First-principles data

Compound, Symmetry, System, Method, Cell volume per atom [Å³/atom], experimental value
orthorhombic InSiPS, No. 31, -, r²SCAN+rVV10, 23.5, -
cubic CdS, No. 216, -, r²SCAN+rVV10, 25.0, volume 24.81 Å³/atom (diffraction)
tetragonal SrPtAl4Si2, No. 123, -, r2SCAN, 18.6, -
tetragonal BiPtO, No. 129, -, r2SCAN, 18.2, -
orthorhombic Li2TiS3, No. 70, -, r2SCAN, 16.4, -
rhombohedral Cu4Re6Te3S8, No. 167, -, r2SCAN, 22.4, -
rhombohedral Bi6MoO12, No. 148, -, r2SCAN, 15.4, -
tetragonal TlAlSe2, No. 140, -, r²SCAN+rVV10, 25.9, -
tetragonal AgHg3Cl3, No. 123, -, HSEsol, 28.9, -
orthorhombic NiAl4, No. 74, -, r2SCAN, 15.3, -
trigonal RbK4Ba, No. 164, -, revTPSS, 75.0, -
Na2GeSi3P6, C2, -, HSE06, 21.3, -
PbPoO3, R3c, -, r²SCAN+rVV10, 16.0, -
monoclinic Ni17O4(AsO6)2(AsO4)4, No. 10, -, r²SCAN+U, 10.3, -
Cs2CuNbTe4, C2, -, r2SCAN, 40.8, -
tetragonal Be3P2, No. 132, -, r2SCAN, 13.2, -
tetragonal KNa3(N3)4, No. 89, -, r2SCAN, 13.4, -
cubic TiPdSb, No. 216, -, r2SCAN, 20.1, -
Ba8Zr7TiO24, Pm-3m, -, r2SCAN, 14.6, -
Cu2Te2Se, P-1, -, r2SCAN, 24.4, -
Cs4NiPdSbP3, P21/m, -, r2SCAN, 33.2, -
orthorhombic Y2Zr6O15, No. 38, -, r2SCAN, 12.0, -
orthorhombic Rb4SnO4, No. 19, -, r2SCAN, 22.9, "Rb4SnO4 (P-1): volume 22.45 Å³/atom (293 K, diffraction)"
monoclinic PbSc3Te6, No. 12, -, r2SCAN, 33.6, -
Ca5Zr3Nb2C4O6, R-3m, -, r2SCAN, 12.8, -
monoclinic NaCu3Ti2O6, No. 12, -, r²SCAN+U, 11.9, -
orthorhombic LiCu2Mn6Te9, No. 59, -, r2SCAN, 29.1, -
WCo2, Cmcm, no spin, r2SCAN, 11.8, -
K2CdSnTe4, I-42m, -, r²SCAN+rVV10, 34.0, -
cubic ScRu2Al, No. 225, -, r2SCAN, 14.7, -
monoclinic Zr2Ta2O9, No. 10, -, r2SCAN, 14.1, -
GdB3O6, R3c, -, r2SCAN, 11.3, GdB3O6 (C2/c): volume 9.81 Å³/atom (diffraction)